First-principles data

- Al2PAsO8 (Cmmm), +3.6% shear strain between [001] and [100]: LDA (remark: without LO-TO splitting) top zone-centre optical mode 881 cm^-1
- Cs2NaInBr4 (P2/m), on the lattice of Cs2NaInI4: PBEsol (remark: without LO-TO splitting) top zone-centre optical mode 92 cm^-1
- Sc2TaPt3 (Immm): HISS (remark: without LO-TO splitting) top zone-centre optical mode 239 cm^-1
- Mg2TiAl (P4/mmm): PBEsol (remark: without LO-TO splitting) top zone-centre optical mode 326 cm^-1
- ZrSn2S5Se (P3m1), +0.8% biaxial strain in the (0001) plane: PET-OMat-S+D3(BJ) (machine-learned potential) (remark: without LO-TO splitting) top zone-centre optical mode 344 cm^-1
- InGaAlAs3 (Cc): GFN1-xTB (tight binding) (remark: without LO-TO splitting) top zone-centre optical mode 378 cm^-1
- SrIr2O6 (P-31m), +1.8% shear strain between [11-20] and [1-100]: r2SCAN (remark: doubtful; without LO-TO splitting) top zone-centre optical mode 676 cm^-1
- zinc-blende cadmium selenide (F-43m), +3% uniaxial strain along [110]: PBEsol (remark: without LO-TO splitting) top zone-centre optical mode 166 cm^-1 [experiment: unstrained CdSe (zincblende, F-43m): zone-centre TO phonon = 169 cm⁻¹ (300 K)]
- CdHg5S2Se4 (P1), -1% biaxial strain in the (001) plane: r2SCAN (remark: without LO-TO splitting) top zone-centre optical mode 267 cm^-1
- FrNiH (Cmcm): BEEF-vdW (remark: without LO-TO splitting) top zone-centre optical mode 1390 cm^-1
- Be2PAt (I-42d): r2SCAN (remark: without LO-TO splitting) top zone-centre optical mode 672 cm^-1
- zinc-blende beryllium selenide, +2.4% biaxial strain in the (111) plane, other dimensions held: GFN1-xTB (tight binding) (remark: without LO-TO splitting) top zone-centre optical mode 534 cm^-1 [experiment: BeSe (F-43m): highest zone-centre phonon = 501 cm⁻¹ (film, Raman scattering)]
- Rh3Cd2Sb (P-3m1): SevenNet-l3i5 (machine-learned potential) (remark: without LO-TO splitting) top zone-centre optical mode 172 cm^-1
- MgAgGaSe3 (Cm): PET-MAD-S 1.6 (machine-learned potential) (remark: without LO-TO splitting) top zone-centre optical mode 303 cm^-1
- HfCuGe (P6_3/mmc): HISS (remark: without LO-TO splitting) top zone-centre optical mode 273 cm^-1
- Ag2Ga2S3Te (C2), +1.5% biaxial strain in the (001) plane: PBEsol (remark: without LO-TO splitting) top zone-centre optical mode 327 cm^-1